## W$_3$MoS$_8$ (space group P-6m2, #187), at 2 GPa
PBE results
computed direct gap E$_g$,dir: 1.550 eV
experiment: Mo0.25W0.75S2 (alloy, P63/mmc): band gap = 2.27 eV (1 layer, 300 K, scanning tunnelling spectroscopy)